With vdW-DF2, we obtain for orthorhombic In (Cmme, no. 67) (P = 1 GPa) a volume per atom of 32 Å^3/atom. As measured, In (I4/mmm) at ambient pressure has a volume of 26.02 Å³/atom (diffraction).

Calculations on cubic CaF₂ (-0.5% (001) biaxial strain) with DFT (PBE) yield a volume per atom of 14 Å^3/atom. Experimentally, unstrained CaF2 (Fm-3m) has a volume of 13.59 Å³/atom (298 K, diffraction).

With PBE+U, we obtain for triclinic K₂CrI₆O₁₈ (P1̄, no. 2) a formation energy per atom of -1.2 eV atom⁻¹.

With optB88-vdW, we obtain for cubic TiAs (Fm3̄m, no. 225) a density of states N(E) averaged over approximately EF ± 0.2 eV of 0.836 states/eV per atom and a Fermi velocity averaged over the Fermi surface of 4.126 10⁵ m/s.

With CHGNet 0.3.0 (machine-learned potential), we obtain for MnZnOTe (P3m1) (+2% biaxial strain in the (0001) plane) a volume per atom of 21 Å^3/atom.

With DFT (PBE), we obtain for trigonal Pb₃Si₃C₄Ge₂ (P3m1, no. 156) (P = 20 GPa) a lattice constant a of 3.222 Å, a lattice parameter c of 20.16 Å, a ρ_calc of 8.238 g/cm3, a nearest-neighbor distance averaged over all atoms of 2.080 Å and a mean Pb-site bond distance (CN = 4) of 2.433 Å.

With r²SCAN+SOC, we obtain for Nb a calculated energy gap of 0.0 eV. Experimentally, Nb (Im-3m) has a band gap of 0 eV (a metal, no gap).

Calculations on orthorhombic FeCoMnNi (Pmmm, no. 47) with DFT (PBEsol) yield a volume per atom of 10 Å^3/atom.

Calculations on orthorhombic ordered Hf₀.₇₅Zr₀.₂₅O₂ (Amm2, no. 38) with DFT (PBE) yield a ρ_calc of 9.238 g/cm3 and a nearest-neighbor distance averaged over all atoms of 2.066 Å.

Calculations on tetragonal KNaNiF₄ (I4mm, no. 107) with DFT (PBEsol) (remark: doubtful) yield an electron band mass of 1.47 m_e.

With GW (G0W0@PBE), we obtain for hexagonal WS₂ (P6₃/mmc, no. 194) (ε_[112̄0] = +2.4%, uniaxial) a calculated energy gap of 1.3 eV. When unstrained WS2 (P63/mmc) is measured, the band gap is 1.35 eV (indirect).

With PET-OMat-S (machine-learned potential), we obtain for BaZnCO3F2 (P63/m) a volume per atom of 13 Å^3/atom. Experiment gives it a volume of 12.56 Å³/atom (diffraction).

Calculations on trigonal HfNbSi₂C₄ (P3m1, no. 156) (ε_[0001] = -0.75%, uniaxial) with DFT (PBEsol) yield a lattice constant a of 3.274 Å, a lattice parameter c of 21.62 Å, a ρ_calc of 6.216 g/cm3, a nearest-neighbor distance averaged over all atoms of 1.950 Å, a shortest Hf–neighbor distance in the first coordination shell of 2.067 Å and a longest Hf bond length in the first coordination shell of 2.266 Å.

Calculations on a sheet of TaSnTe4 (+3% biaxial strain in its plane) with DFT (r2SCAN) yield a density of states N(E) averaged over approximately EF ± 0.2 eV of 0.394 states/eV per atom, a strain energy per atom of 15.05 meV per atom and an average in-plane stress (tensile positive) of 1.571 N/m.

With DFT (r2SCAN), we obtain for trigonal CsScMo₂O₈ (P3̄m1, no. 164) (ε_[11̄00] = +0.5%, uniaxial) a volume per atom of 20 Å^3/atom.

Calculations on rhombohedral ordered Mg₀.₅Cd₀.₂₅Zn₀.₂₅Se (R3̄m, no. 166) with mBJ yield an electron band mass of 0.28 m_e.